First-principles data

Task: estimate the DFT (PBE) result for WZr<sub>5</sub>N<sub>6</sub> in C2/m.
Answer: density of states within about 0.4 eV of the Fermi level 0.372 states/eV per atom

Task: estimate the DFT (PBEsol) result for CuMn2InTe4 in I-42m.
Answer: hole mass (harmonic mean over directions) 0.616 m_e and largest spin moment on one atom 4.409 μB

Q: What does DFT (PBE) give for titanium orthosilicate (TiSiO<sub>4</sub>) in F-43m?
A: The shear modulus (Hill average) is 25.17 GPa, the Young's modulus (Hill average) is 70.15 GPa, the elastic constant C11 is 131.9 GPa, the elastic constant C12 is 98.72 GPa and the elastic constant C44 is 33.31 GPa.

Task: estimate the DFT (PBE) result for Ga<sub>3</sub>Hf<sub>5</sub> in P6<sub>3</sub>/mcm (+2.4% biaxial strain parallel to (0001), zero out-of-plane strain).
Answer: density of states within about 0.4 eV of the Fermi level 0.742 states/eV per atom

Q: What does WC give for CoRhMoW in Pmmm (P = 7.5 GPa)?
A: The density of states within about 0.2 eV of the Fermi level is 0.551 states/eV per atom and the mean Fermi velocity is 5.946 10⁵ m/s.

As measured, NiPS3 (C2/m) has a = 5.811, b = 10.089, c = 6.628 Å (monoclinic layered, on the paper's own axes).
Q: What does r²SCAN+rVV10 give for nickel thiophosphate (NiPS<sub>3</sub>) in C2/m?
A: The lattice constant a is 5.799 Å, the lattice constant b is 10.04 Å, the lattice constant c is 6.622 Å, the density is 3.346 g/cm³, the mean distance to the nearest neighbour is 2.112 Å and the β of the conventional cell is 107.0 °.

Task: estimate the CHGNet 0.3.0 (machine-learned potential) result for ordered ZnS<sub>0.5</sub>Se<sub>0.5</sub> in P-4m2.
Answer: elastic constant C44 26.38 GPa, Poisson's ratio (Hill average) 0.282, longitudinal speed of sound in a polycrystal 3.742 km/s, transverse speed of sound in a polycrystal 2.062 km/s and elastic Debye temperature 245.0 K

Q: What does WC give for pentlandite nonacobalt octasulfide ((001) plane strained biaxially by -2%)?
A: The density of states within about 0.4 eV of the Fermi level is 0.399 states/eV per atom.

Q: What does DFT (PBE) give for a freestanding sheet of tungsten diselenide (WSe<sub>2</sub>)?
A: The ionization potential is 5.10 eV.

Task: estimate the DFT (PBEsol) result for VMoN<sub>2</sub> in P4/mmm (P = 15 GPa).
Answer: lattice constant a 2.931 Å, lattice constant c 4.142 Å, density 8.165 g/cm³, mean distance to the nearest neighbour 2.071 Å, shortest distance from V to its first shell of neighbours 2.071 Å and longest distance from V to its first shell of neighbours 2.072 Å

Task: estimate the DFT (PBE) result for AlIrPt in P3m1.
Answer: density of states within about 0.2 eV of the Fermi level 0.373 states/eV per atom, mean Fermi velocity 7.019 10⁵ m/s, Drude plasma energy (mean over directions) 5.984 eV, Drude plasma energy (in the basal plane) 7.004 eV, Drude plasma energy (along c) 3.050 eV and resistivity times mean free path, ρλ (mean over directions) 10.37 10⁻¹⁶ Ω m²

In experiments on MnS (F-43m), the volume is 21.95 Å³/atom (diffraction).
Q: What does DFT-LDA give for MnS in R-3m?
A: The volume is 15.3 Å³/atom.